Computed values

r²SCAN predicts that the copper germanide Cu5Ge (C2/m) (under biaxial strain of -3.6% in the (100) plane, other dimensions fixed) (remark: doubtful) has an energy relative to the unstrained cell of 39.05 meV/atom. LDA gives dicobalt boride (I4/mcm) (alternating spin-up and spin-down (001) planes) a density of states within about 0.4 eV of the Fermi level of 1.543 states/eV per atom and a largest spin moment on one atom of 0.126 μB. Measurements on Co2B (I4/mcm) find an ordered moment of 0.81 μB (single crystal, for Co, magnetometry). rev-vdW-DF2 gives intermetallic NbFe4Co (F-43m) a net moment of 1.20 μB/atom. PBEsol gives TaOsAgO6 (P312) a net moment of 0.20 μB/atom. WC gives ordered Ba0.5Sr0.5S0.5Te0.5 (R3m) an energy of formation of -1.93 eV/atom. r²SCAN predicts that the titanium vanadium chromium nitride TiV2CrN4 (R3m) (at the lattice parameters of TiNb2CrN4) has a net moment of 0.70 μB/atom. HSE06 gives In4N2PAs (Aem2) a computed band gap of 0.00 eV. PBEsol predicts that intermetallic RuAl5 (P-3m1) has an elastic constant C33 of 187.1 GPa, an elastic constant C44 of 44.27 GPa, a Poisson's ratio (Hill average) of 0.272, a longitudinal speed of sound in a polycrystal of 6.503 km/s, a transverse speed of sound in a polycrystal of 3.637 km/s and an elastic Debye temperature of 484.0 K. r²SCAN gives MgZn6Se5Te2 (R3m) (-1.6% biaxial strain in the (0001) plane) a strain normal to the (0001) plane of 0.978 %. PBEsol gives Mn4VFeSi2N2 (I422) (remark: doubtful) a density of 6.668 g/cm³, a mean distance to the nearest neighbour of 1.984 Å, a lattice constant a of 5.164 Å, a lattice constant c of 7.670 Å and a mean distance from the Si site to its 8 nearest neighbours of 2.470 Å. r²SCAN gives platinum monosulfide (P42/m) a mean electron mass of 0.71 m_e. MACE-MPA-0 (machine-learned potential) predicts that CuAl2-type dimolybdenum boride ((100) biaxial strain, ε = -3%) has a volume of 11.6 Å³/atom. Experimentally, unstrained Mo2B (I4/mcm) has a volume of 12.15 Å³/atom (diffraction).